Computed values

Q: What does TM give for Ag4 Cs1 P2 Rb1 (I-4m2)?
A: The volume is 31 Å³/atom.

Task: estimate the HSE06 result for Cd2 Hg1 Mg1 Te4 (Pm) (at 2 GPa).
Answer: volume 33 Å³/atom

Task: estimate the MACE-MPA-0 (machine-learned potential) result for O1 Sc1 Zr3 (Pm-3m).
Answer: volume 19 Å³/atom

In experiments on KN3 (I4/mcm), the volume is 16.62 Å³/atom (diffraction).
Q: What does SCAN+rVV10 give for potassium azide (R-3m)?
A: The volume is 20 Å³/atom.

Task: estimate the PBEsol result for Cu1 Hf1 Ir1 Sc1 (F-43m).
Answer: volume 17 Å³/atom

Task: estimate the PBEsol result for F2 H4 K3 Na3 (Cm).
Answer: volume 17 Å³/atom

Q: What does LDA give for As1 Ga1 Mo1 (P4/nmm)?
A: The volume is 15 Å³/atom.

Task: estimate the WC result for Ir1 Nb1 Ta1 Ti1 (F-43m).
Answer: volume 16 Å³/atom